DFT results

CoNiP (Pnma)
functional: r2SCAN
volume: 10.6 Å³/atom

TbAlTeO₆ (P312)
functional: r2SCAN
volume: 11.9 Å³/atom

C₂₇H₁₈Br₂ (C2)
functional: r2SCAN+rVV10
volume: 11.4 Å³/atom
experimental value: volume 11.90 Å³/atom (153 K, diffraction)

Ca₂MgGe₂ (P4/mbm)
functional: r2SCAN
volume: 24.0 Å³/atom

Y₂MgHfO₆ (R3)
functional: r2SCAN
volume: 12.7 Å³/atom

alpha-Cu(H₂PO₂)₂
functional: r2SCAN+rVV10
volume: 10.3 Å³/atom
experimental value: volume 10.71 Å³/atom (100 K, diffraction)

C₁₀H₄ClMnO₄S (P1̄)
functional: r2SCAN+rVV10
volume: 12.8 Å³/atom
experimental value: volume 13.38 Å³/atom (133 K, diffraction)

Hf₂Rh₂Al (Immm)
functional: r2SCAN
volume: 17.4 Å³/atom

Ag4Zn8Ge (Pmm2)
functional: r2SCAN
volume: 16.2 Å³/atom

Y₂Rh₃Si₅ (Ibam)
functional: r2SCAN
volume: 16.3 Å³/atom

ZrNb₄Mo₅ (P4/mmm)
functional: r2SCAN
volume: 17.0 Å³/atom

Sr3Pd20Ge6 (Fm-3m)
functional: r2SCAN
volume: 17.0 Å³/atom

SmNiGe₃ (Cmmm)
functional: r2SCAN
volume: 18.3 Å³/atom

CsPbMgCl₆ (P312)
functional: r2SCAN+rVV10
volume: 33.7 Å³/atom

C15H14ClN5O4 (C2/c)
functional: r2SCAN+rVV10
volume: 9.4 Å³/atom

HfRuIrGa (F4̄3m)
functional: r2SCAN
volume: 15.3 Å³/atom

LaNi₄Si (Cmmm)
functional: r2SCAN
volume: 14.1 Å³/atom

LaRu₃Ga₂ (P6/mmm)
functional: r2SCAN
volume: 17.6 Å³/atom

LaPd4Ga (Cmmm)
functional: r2SCAN
volume: 18.1 Å³/atom

Sc₄GaBiN (Cmcm)
functional: r2SCAN
volume: 19.9 Å³/atom

Hf5VSb2 (I4/mcm)
functional: r2SCAN
volume: 21.0 Å³/atom

C₁₂H₁₈N₂O₂ (P2₁/c)
functional: r2SCAN+rVV10
volume: 7.4 Å³/atom

K4Tl3AuO8 (C2/m)
functional: r2SCAN
volume: 15.9 Å³/atom

La₈CoIn₂ (C2/m)
functional: r2SCAN
volume: 31.2 Å³/atom

CuTiSnS₄ (Imma)
functional: r2SCAN
volume: 19.5 Å³/atom

C₅H₁₄Cl₄N₃Sb (P1̄)
functional: r2SCAN+rVV10
volume: 11.8 Å³/atom

CsLa(SO₄)₂ (P2₁/c)
functional: r2SCAN
volume: 15.8 Å³/atom
experimental value: volume 15.53 Å³/atom (diffraction)

Ni₆GaSn (P6̄m2)
functional: r2SCAN
volume: 11.8 Å³/atom

K4(Se2)(SeH)2 (C2/m)
functional: r2SCAN+rVV10
volume: 28.0 Å³/atom

Mg₁₂Ga₆Sn (R3̄)
functional: r2SCAN
volume: 20.1 Å³/atom

Na₂MnCl₆ (R3̄)
functional: r2SCAN+U+rVV10
volume: 22.7 Å³/atom

Ba₄Sn₅Ge₂ (P2/m)
functional: r2SCAN
volume: 34.1 Å³/atom